{"compound": "Cu2MnSbS4", "space_group": "Fmm2", "system": "spins up-up-down", "method": "WC", "magnetic moment [μB per atom]": 0.15}
{"compound": "InSb2Se", "space_group": "No. 2", "method": "HSE12s", "calculated band gap [eV]": 0.00}
{"compound": "CoW5Ta6", "space_group": "No. 71", "method": "DFT-PBEsol", "formation energy [eV per atom]": -0.09}
{"compound": "ordered InAs0.5P0.5", "space_group": "No. 123", "system": "+1.5% shear strain between [001] and [110]", "method": "DFT-r2SCAN", "mean distance to the nearest neighbour [Å]": 2.792, "shortest distance from P to its first shell of neighbours [Å]": 2.792, "longest distance from P to its first shell of neighbours [Å]": 2.811}
{"compound": "ZnFe4Ti", "space_group": "No. 216", "system": "-0.8% biaxial strain in the (110) plane", "method": "PET-OMat-S (machine-learned potential)", "volume [Å³ per atom]": 12.3}
{"compound": "BiP (bismuth phosphide)", "space_group": "No. 62", "system": "at 0.5 GPa", "method": "BEEF-vdW", "volume [Å³ per atom]": 25.3}
{"compound": "In6AuNi2Pd", "space_group": "No. 6", "method": "SevenNet-0 (machine-learned potential)", "shear modulus (Hill average) [GPa]": 14.72, "Young's modulus (Hill average) [GPa]": 41.64, "Poisson's ratio (Hill average)": 0.414, "longitudinal speed of sound in a polycrystal [km/s]": 3.307, "transverse speed of sound in a polycrystal [km/s]": 1.264, "elastic Debye temperature [K]": 157.3}
{"compound": "PtSn3S8", "space_group": "No. 164", "method": "N12-SX", "calculated band gap [eV]": 1.70}
{"compound": "CoAl7MoTa2", "space_group": "No. 8", "method": "DFT-HSE06", "volume [Å³ per atom]": 15.0}
{"compound": "VAu2", "space_group": "Cmcm", "system": "+3.6% biaxial strain in the (010) plane, other dimensions held", "method": "DFT-HSE06", "magnetic moment [μB per atom]": 0.00}
{"compound": "ordered RePtSe2.5Te1.5", "space_group": "No. 156", "method": "DFT (LDA)", "density of states within about 0.4 eV of the Fermi level [states/eV per atom]": 0.682, "spin polarisation near the Fermi level [%]": 8.10}
{"compound": "Pd8Os", "space_group": "No. 139", "method": "DFT-PBEsol", "remark": "doubtful: two programs disagree under PBEsol", "density of states within about 0.2 eV of the Fermi level [states/eV per atom]": 1.608, "largest spin moment on one atom [μB]": 0.634}
{"compound": "CaHg2Ge", "space_group": "No. 225", "method": "vdW-DF-C09", "formation energy [eV per atom]": -0.47}
{"compound": "Al5PdCo4", "space_group": "No. 123", "method": "PET-OMat-S (machine-learned potential)", "lowest optical phonon at the zone centre (negative if imaginary) [cm⁻¹]": 77.49}
{"compound": "Cu9Ca2Sr", "space_group": "No. 166", "system": "-1% biaxial strain in the (0001) plane", "method": "PET-OMat-S (machine-learned potential)", "volume [Å³ per atom]": 16.6}
{"compound": "Ti4GeN2", "space_group": "No. 63", "system": "+3% uniaxial strain along [100]", "method": "PET-OMat-S (machine-learned potential)", "volume [Å³ per atom]": 12.6}
{"compound": "SiTe (silicon monotelluride)", "space_group": "No. 36", "method": "rev-vdW-DF2", "electron effective mass [electron masses]": 0.20}
{"compound": "V2Mo2C3", "space_group": "No. 160", "system": "at 4 GPa", "method": "DFT-r2SCAN", "lattice constant a [Å]": 2.954, "lattice constant c [Å]": 28.78, "density [g/cm³]": 7.552, "mean distance to the nearest neighbour [Å]": 2.071, "shortest distance from V to its first shell of neighbours [Å]": 2.004, "longest distance from V to its first shell of neighbours [Å]": 2.097}
{"compound": "ZrIn3La3Te8", "space_group": "No. 166", "method": "DFT-r2SCAN", "formation energy [eV per atom]": -1.20}
{"compound": "La2TaNbO8", "space_group": "C2", "method": "DFT-PBEsol", "elastic Debye temperature [K]": 411.2}
{"compound": "C13H9NSe", "space_group": "No. 19", "system": "at 2 GPa", "measured": "C13H9NSe (P212121) at ambient pressure: volume = 10.91 Å³/atom (163 K, diffraction)", "method": "rVV10", "volume [Å³ per atom]": 9.4}
{"compound": "Al4NiCo2Ru", "space_group": "No. 123", "system": "-2.4% biaxial strain in the (100) plane", "method": "DFT-PBEsol", "density of states within about 0.2 eV of the Fermi level [states/eV per atom]": 0.472, "largest spin moment on one atom [μB]": 0.000, "energy relative to the unstrained cell [meV/atom]": 13.74, "mean in-plane stress, positive in tension [GPa]": -7.657}
{"compound": "Co4PtMn3", "space_group": "R3m", "method": "DFT (LDA)", "remark": "doubtful", "magnetic moment [μB per atom]": 0.51}
{"compound": "SnAu2", "space_group": "No. 225", "method": "BLYP", "volume [Å³ per atom]": 25.1}